Benchmark for C3H12BN (P21/c)

### Volume
| source | value | notes |
|---|---|---|
| r2SCAN+rVV10 | 7.92 Å³/atom | calculated |
| lab | 8.49 Å³/atom | 93 K, diffraction |